r²SCAN predicts that MgB2CrO6 (space group R-3, no. 148) has a highest spin moment of any atom of 2.230 Bohr magnetons.
PET-OMAD-S (machine-learned potential) predicts that WP (space group P-6m2) has a Hill-averaged shear modulus G_H of 124.2 GPa, an E_VRH of 318.7 GPa, an elastic constant C11 of 330.9 GPa, an elastic constant C12 of 138.3 GPa, an elastic constant C13 of 219.4 GPa and an elastic constant C33 of 481.8 GPa.
GGA-PBEsol predicts that Mo2WHf2C5 (space group R-3m, no. 166) has a density of electronic states g(E) within roughly 0.2 eV on either side of the Fermi level of 0.424 states/eV per atom.
GGA-PBEsol gives AuBiSn2 (space group P-3m1) a calculated E_gap of 0.00 eV.
PBE+D3(BJ) gives GaAlPAs (space group Pmc21, no. 26) (sheared by +1.2% between the [001] and [010] axes) a harmonic mean of the directional hole effective masses of 0.272 m0.
GGA-PBE predicts that ferroelectric sodium nitrite has a lowest ω_opt(Γ) (< 0 if imaginary) of 122.8 cm-1, a ⟨ε_∞⟩ of 2.206 and a n_avg (long-wavelength limit, mean over directions) of 1.485. Experimentally, it has a refractive index of 1.3455 (single crystal, along a, minimum deviation).
PET-OMat-S (machine-learned potential) predicts that nickel(II) sulfide (space group Fm-3m, no. 225) has a volume per atom of 13.2 Å³/atom. Experiment gives NiS (R3m) a volume of 13.96 Å³/atom (diffraction).
GGA-PBE gives clausthalite (lead selenide) a Poisson's ratio (Voigt–Reuss–Hill average) of 0.256, a polycrystalline longitudinal sound velocity of 3.247 km s⁻¹, an aggregate shear-wave velocity V_S of 1.860 km s⁻¹ and a Debye temperature from elastic constants of 197.9 K. As measured, PbSe (Fm-3m) has a Poisson's ratio of 0.29 (300 K, ultrasonic pulse-echo), a longitudinal speed of sound of 3220 m/s (NaCl type), a transverse speed of sound of 1760 m/s (NaCl type) and a Debye temperature of 138 K (cubic, single crystal).
PBE+D3(BJ) gives ReSSe (space group P-6m2) a lattice constant a of 3.176 Å, a lattice parameter c of 12.32 Å, a density of 9.169 g/cm³ and a ⟨d_NN⟩ of 2.466 Å.
PET-OMat-S (machine-learned potential) predicts that TiHfNbN3 (space group P3m1) has a Hill-averaged shear modulus G_H of 127.0 GPa, an E_VRH of 328.3 GPa, an elastic constant C11 of 414.7 GPa, an elastic constant C12 of 158.3 GPa, an elastic constant C13 of 212.2 GPa and an elastic constant C33 of 385.6 GPa.
B3LYP predicts that Mg3Cd2Se2Te3 (space group Cm, no. 8) has a calculated E_gap of 2.54 eV.
PBE+rVV10L predicts that ilmenite iron(II) titanate has a magnetic moment per atom of 0.80 μ_B/atom.
GGA-PBE predicts that InGaAlP3 (space group P3m1) has a harmonic mean of the directional hole effective masses of 0.244 m0.
HSE06@PBE predicts that a 2D slab of germanium monosulfide (both in-plane lattice constants changed by -1%) has a calculated E_gap of 2.17 eV.
GGA-PBEsol predicts that AgNb (space group P4/nmm, no. 129) (ε_biax = +0.5% in the (001) plane) has a volume per atom of 17.4 Å³/atom.
LDA predicts that Cu2La (space group P6/mmm, no. 191) has a volume per atom of 19.5 Å³/atom. In the lab, it shows a volume of 20.81 Å³/atom (diffraction).